Simulation summary

According to MACE-MPA-0+D3(BJ) (machine-learned potential), Ba3 O9 Y4 in R-3, rhombohedral has an elastic constant C44 of 37.16 GPa, a Poisson's ratio (Hill average) of 0.305, a longitudinal speed of sound in a polycrystal of 5.572 km/s, a transverse speed of sound in a polycrystal of 2.953 km/s and an elastic Debye temperature of 380.0 K. At the HSE level, La3 Zn2 in Immm, orthorhombic shows a lowest optical phonon at the zone centre (negative if imaginary) of 29.72 cm⁻¹. At the GGA-PBEsol level, Au1 Hf1 Mn1 Rh1 in F-43m, cubic shows a volume of 16.3 Å³ per atom. According to DFT-LDA, tetragonal KN3 in I4/mcm (-3% uniaxial strain along [100]) has a calculated band gap of 4.07 eV. At the r2SCAN+SOC level, rock-salt HfN in Fm-3m, cubic (-0.8% uniaxial strain along [111]) shows a density of states within about 0.2 eV of the Fermi level of 0.288 states/eV per atom, a mean Fermi velocity of 11.06 10⁵ m/s, a Drude plasma energy (mean over directions) of 9.194 eV, a Drude plasma energy (in the basal plane) of 9.203 eV, a Drude plasma energy (along c) of 9.177 eV and a resistivity times mean free path, ρλ (mean over directions) of 6.797 10⁻¹⁶ Ω m². When HfN (Fm-3m) is measured, the plasma energy is 8.09 eV (film, 295 K, Drude-Lorentz fit to published optical spectra). According to SCAN+rVV10, Au1 Cu1 In4 in I422, tetragonal has a formation energy of -0.14 eV per atom. According to LAK, C2 Mo1 Si1 in Pmn2_1, orthorhombic has a density of states within about 0.2 eV of the Fermi level of 0.613 states/eV per atom. At the DFT-LDA level, Ag2 F1 Na1 Po1 in P4/mmm, tetragonal shows a density of states within about 0.4 eV of the Fermi level of 0.150 states/eV per atom.